DFT results

Rb2Li3GaO4 in Ibam by r2SCAN (remark: without LO-TO splitting) → highest-frequency Γ mode without LO–TO splitting 662 cm-1
tetragonal KInS2 in I4/mcm by HSE06+D3 → volume per atom 24 Å³ per atom [measured: KInS2 (C2/c): volume = 27.91 Å³/atom (diffraction)]
tetragonal Cs2HgPdCl6 in I4/mmm by HSE06 → ΔEf -1.3 eV per atom
tetragonal YbCuSiH in P4/nmm by PBE → ΔEf -0.5 eV per atom
rhombohedral ZnAl2GeO6 in R3 by r2SCAN → volume per atom 9 Å³ per atom
Li4SrAs2 in R-3m by r²SCAN+rVV10 → density ρ 3.31 g/cm^3, decomposition energy (negative if stable) -12 meV per atom, atomization energy per atom 3.08 eV per atom
LiAlH4 in I41/a by HSE06 → calculated Eg (direct) 5.03 eV
orthorhombic BPSe4 in I222 by rev-vdW-DF2 → volume per atom 25 Å³ per atom
tetragonal KTh2Te6 in I4/mmm by r²SCAN, for the best-conducting or the mean polarisation → lowest plasmon energy for the most conductive or the average polarisation 15.37 eV
tetragonal LaPb in P4/mmm, no spin by r2SCAN → volume per atom 32 Å³ per atom
monoclinic Ca4SbBr5 in C2/m by r²SCAN+rVV10 with independent particles and HSE06's gap → independent-particle electronic dielectric constant 4.14, spread in the absorption edge across light polarizations 1.19 eV, maximum theoretical power conversion efficiency (PCE) of a solar absorber layer 500 nm thick 20.1 %, abs. coeff. (589 nm) 3.82 per μm
triclinic K3Na3(NO2)Br5 in P-1 by r2SCAN → highest zone-centre vibrational wavenumber excluding the longitudinal-optical (LO) shift 1365 cm-1, frequency of the most intense IR-active mode 1286 cm-1, ratio of strongest-line to total infrared intensity (I_max/I_tot) 47 %, IR intensity of the strongest mode 1020 km/mol per formula unit, total IR intensity per unit volume 5.88 km/mol per Å³
TaNbO4Br2 in Cm by a calculation of effective masses (r²SCAN on HSE06+D3's structure, without spin-orbit coupling) → mean hole effective mass mh* 2.08 m_0, conduction-band density of states effective mass 1.22 m_0, electron effective mass in the lightest direction 0.37 m_0, electron effective mass in the heaviest direction 42.82 m_0, energy separation to the next conduction band at the CBM 0.41 eV, density of states effective mass of holes mdh 4.85 m_0
tetragonal Cs2PdH2 in I4/mmm by PBEsol → calculated electronic band gap 1.3 eV
KWSbO6 in Imma by r2SCAN → volume per atom 15 Å³ per atom
Zn2NbOCl6 in C2/m by r²SCAN+rVV10 → volume per atom 22 Å³ per atom
orthorhombic TbScS3 in Pnma by r²SCAN, of the electrons alone, at long wavelengths → optical index n 2.696, refractive index anisotropy (Δn) 0.084
trigonal HgGa2Se2 in P-3m1 by r²SCAN+rVV10 → volume per atom 26 Å³ per atom
orthorhombic Sr2Pt2Al in Immm by r2SCAN → density ρ 8.23 g/cm^3, decomposition energy (negative if stable) 28 meV per atom, atomization energy per atom 4.65 eV per atom, density of states at the Fermi level 0.38 per eV per atom
tetragonal Sc2TcCu in P4/mmm by r2SCAN → electrical resistivity at 300 K 18 micro-ohm cm
orthorhombic SbOI in Pnma by r²SCAN, of the electrons alone, at long wavelengths → refractive index anisotropy (Δn) 0.177, optical index n 2.370
LaRh in P213 by r²SCAN+rVV10 → volume per atom 24 Å³ per atom
tetragonal K3RhAs in P4/nmm by PBEsol → net magnetization 0.0 μB per atom
rhombohedral Hg3O2(SO4) in R3m by r²SCAN+rVV10 → calculated Eg (direct) 1.60 eV